DFT results

When W2MoReSe8 in P3m1 (+1% uniaxial strain along [1-100]) is calculated with PBE+D3(BJ), the net magnetization is 0.03 μB/atom. When Ga in Cmce (-2.4% biaxial strain in the (001) plane) is calculated with DFT (PBEsol), the calculated E_gap is 0.00 eV. In experiments on unstrained Ga (Cmce), the band gap is 0 eV (a metal, no gap). We ran r2SCAN meta-GGA on a sheet of Hf2Zr2S3Se5 and found that its calculated E_gap is 0.87 eV. When SrBaHf2O6 in No. 123 (biaxially strained by +0.8% in the (110) plane) is calculated with DFT (PBE), the lattice strain perpendicular to the (110) planes is -0.522 %. When Sr2CuCoO6 in No. 123 (uniaxial strain ∥ [100]: -1%) is calculated with DFT (PBEsol), the length of lattice vector c is 7.630 Å, the mass density is 5.947 g/cm^3, the mean nearest-neighbour distance is 2.027 Å, the shortest Cu nearest-neighbour distance is 1.887 Å, the distance from copper to the furthest atom in its first coordination sphere is 1.984 Å and the mean strain normal to the load axis is 0.304 %. We ran MACE-MPA-0 (machine-learned potential) on AgZn3SbO6 in R-3c (remark: without LO-TO splitting) and found that its highest phonon wavenumber at q = 0 (without LO–TO splitting) is 677 1/cm. When GeSiO4 in P21 (+1.5% shear strain between [001] and [010]) is calculated with DFT (PBEsol) (remark: doubtful), the harmonic average of the effective mass of holes over crystal directions is 2.720 m0. When an atomically thin sheet of WReSe4 is calculated with DFT (PBE), the WF is 4.25 eV. When In6AlAs4Sb3 in No. 160 is calculated with PET-OMat-S (machine-learned potential), the lowest ω_opt(Γ) (< 0 if imaginary) is 21.38 1/cm. We ran HSE06 hybrid DFT on Sc2Ge2Te5 in No. 164 and found that its calculated E_gap is 1.02 eV. When YAuO2 in No. 194 ((0001) biaxial strain, ε∥ = +3%, ε⊥ = 0) is calculated with DFT (PBE) (remark: without LO-TO splitting), the highest phonon wavenumber at q = 0 (without LO–TO splitting) is 621 1/cm. When Co3Fe in No. 12 is calculated with DFT (PBEsol), the density of electronic states g(E) within roughly 0.2 eV on either side of the Fermi level is 0.944 states/eV per atom, the average band velocity magnitude at EF is 2.958 10⁵ m/s, the degree of spin polarisation around EF is -56.66 % and the maximum site-projected spin moment is 2.456 Bohr magnetons. When AuCuSn2 in No. 164 (uniaxial strain ∥ [0001]: -1.2%) is calculated with PET-OMAD-S (machine-learned potential) (remark: without LO-TO splitting), the highest phonon wavenumber at q = 0 (without LO–TO splitting) is 222 1/cm. We ran MACE-MPA-0 (machine-learned potential) on TaNbN2 in No. 12 (biaxially strained by -1.5% in the (001) plane) and found that its strain energy is 10.00 meV atom⁻¹ and its average of the two in-plane principal stresses (tension taken as positive) is -10.08 GPa. We ran DFT (PBE) on Al2NP in P3m1 and found that its K0 is 111 GPa. We ran LDA+SOC on a sheet of W2Se3Te (+1% biaxial strain in its plane) and found that its calculated direct band gap is 1.004 eV. We ran r2SCAN meta-GGA on PbZn2PSb in No. 99 (under 2 GPa pressure) and found that its unit-cell edge length a is 4.016 Å, its length of lattice vector c is 7.580 Å, its mass density is 6.665 g/cm^3, its mean nearest-neighbour distance is 2.672 Å, its shortest P nearest-neighbour distance is 2.546 Å and its distance from phosphorus to the furthest atom in its first coordination sphere is 2.546 Å. When Fe6Co in No. 12 (biaxially strained by +1.6% in the (001) plane) is calculated with DFT (PBE) (remark: doubtful), the degree of spin polarisation around EF is 15.61 %. We ran DFT (PBE) on wurtzite ZnTe in P63mc (-3% uniaxial strain along [0001], other dimensions held) and found that its strain energy is 6.956 meV atom⁻¹ and its uniaxial stress (+ tensile, − compressive) is -2.464 GPa. We ran GW (G0W0 from PBEsol) on ZrTi3O8 in P-4m2 and found that its calculated direct band gap is 3.824 eV. When GaAl2P3 in No. 21 (biaxially strained by -3% in the (010) plane) is calculated with DFT-LDA (remark: doubtful), the conduction-band effective mass is 0.35 m0. When CSi3 in No. 156 (uniaxial strain ∥ [0001]: +2.4%) is calculated with DFT (PBEsol) (remark: doubtful), the strain energy is 4.818 meV atom⁻¹. We ran SevenNet-l3i5 (machine-learned potential) on ScLaBiAlO6 in No. 146 (remark: without LO-TO splitting) and found that its highest phonon wavenumber at q = 0 (without LO–TO splitting) is 591 1/cm. When w-BN (biaxially strained by -0.75% in the (0001) plane) is calculated with GFN1-xTB (tight binding) (remark: without LO-TO splitting), the highest phonon wavenumber at q = 0 (without LO–TO splitting) is 1047 1/cm. In experiments on unstrained BN (hexagonal, AA' stacking, P63/mmc), the highest zone-centre phonon is 1367 cm⁻¹ (infrared spectroscopy).